PET-OMAD-S (machine-learned potential) gives orthorhombic HfTa2NbC4 [#25] a Hill-averaged shear modulus G_H of 156.9 GPa, a Young's modulus (Voigt–Reuss–Hill average) of 396.6 GPa, a Hill-averaged Poisson ratio of 0.264, a longitudinal sound velocity v_l (polycrystalline) of 6.234 km s⁻¹, a polycrystalline transverse sound velocity of 3.532 km s⁻¹ and a Θ_D (elastic) of 522.0 K.

HSE06 gives cubic Rb2NaZnF6 [#225] a lowest q = 0 optical phonon frequency ν_opt (minus sign if imaginary) of -444.9 cm⁻¹.

HSE06+D3(BJ) gives triclinic SnZr2Se3S3 [#1] an atomic volume of 23.2 A^3/atom.

r²SCAN+D3(BJ) gives D022 VPt3 [I4/mmm] (+1.5% uniaxial strain along [110]) an atomic volume of 14.6 A^3/atom. Measurements on unstrained VPt3 (I4/mmm) find a volume of 14.58 Å³/atom (diffraction).

r²SCAN gives orthorhombic TaPt2 [#63] an electron-phonon resistivity at 300 K of 22.8 uOhm cm.

PBEsol predicts that orthorhombic ordered Ti0.5Hf0.5Si [#26] (same cell size and shape as TiNbSi2) has a computed electronic band gap of 0.00 eV.

mBEEF predicts that orthorhombic Ti2Rh2Co3Ni [#69] ([001] axis strained uniaxially by +2.4%) has a DOS within ~0.2 eV of E_F of 0.754 states/eV per atom.

PBEsol gives trigonal ordered Ta0.5Nb0.5SiC2 [#156] (-4.5% (10-10) biaxial strain, out-of-plane dimension fixed) (remark: doubtful) a DOS within ~0.2 eV of E_F of 0.324 states/eV per atom.

r²SCAN predicts that NiCuTe [P4/nmm] has a phonon-induced electrical resistivity parallel to the basal plane at 300 K of 28.52 uOhm cm, a c-axis resistivity due to electron-phonon scattering at 300 K of 36.46 uOhm cm, a λ of 0.469 and an electron mean free path at 300 K of 4.392 nm.

MS2 gives cubic LiHfIrSi [#216] an atomic volume of 14.4 A^3/atom.

r²SCAN predicts that triclinic RbTaSI3Cl [#1] has an atomic volume of 38.1 A^3/atom.

r²SCAN gives cubic Sc6Al2CN [#225] ([111] axis strained uniaxially by -2.4%) a phonon-induced electrical resistivity parallel to the basal plane at 300 K of 21.33 uOhm cm, a c-axis resistivity due to electron-phonon scattering at 300 K of 21.56 uOhm cm, a λ of 0.105 and an electron mean free path at 300 K of 14.68 nm.

r²SCAN gives monoclinic K2CaMg2Te4 [#12] a density of 3.580 g/cm³, a mean nearest-neighbor separation of 2.994 angstrom, a cell parameter a of 17.17 angstrom, a lattice constant b of 4.546 angstrom, a cell parameter along the c axis of 8.552 angstrom and an interaxial angle β in the conventional cell of 109.7 deg.

HSE06 gives monoclinic strontium molybdate(VI) [#11] an atomic volume of 15.6 A^3/atom. When SrMoO4 (I41/a) is measured, the volume is 14.71 Å³/atom (diffraction).

PET-MAD-S 1.6 (machine-learned potential) predicts that rhombohedral CsAcTeSe [#160] has a ΔE_f of -1.90 eV atom⁻¹.

r²SCAN gives MgCd2Hg2Te5 [Imm2] a computed electronic band gap of 0.70 eV.

PBEsol predicts that orthorhombic Hf2ZrGa3 [#65] has a Θ_D (elastic) of 305.9 K.

PBEsol gives CoPdNi2N [P4/mmm] a lowest q = 0 optical phonon frequency ν_opt (minus sign if imaginary) of 132.8 cm⁻¹.

r²SCAN+D3(BJ) gives trigonal BiGaSO6 [#149] a static k value of 34.7.

LDA gives trigonal ordered Si0.5Ge0.5 [#156] (at a pressure of 3 GPa) a lowest q = 0 optical phonon frequency ν_opt (minus sign if imaginary) of 58.98 cm⁻¹.

HSE06 predicts that Ca3HgF8 [Pm-3m] has a computed electronic band gap of 5.30 eV.

PBEsol predicts that orthorhombic BeCdSeTe [#25] (biaxially strained by +1% in the (100) plane) has a computed electronic band gap of 0.84 eV.

PBEsol gives KRbI2BrCl [P1] a Hill-averaged shear modulus G_H of 3.85 GPa, a Young's modulus (Voigt–Reuss–Hill average) of 10.31 GPa, a maximum zone-centre vibrational frequency of the computational cell of 187.2 cm⁻¹, an alloy formation enthalpy from the Cm parent compounds Rb2I2BrCl and K2I2BrCl of 2.681 meV per atom, a Hill-averaged Poisson ratio of 0.339 and a longitudinal sound velocity v_l (polycrystalline) of 2.160 km s⁻¹.

PBEsol gives Hf3RuN4 [Cmmm] (remark: without LO-TO splitting) a maximum zone-center phonon frequency (no LO-TO splitting) of 561 cm⁻¹.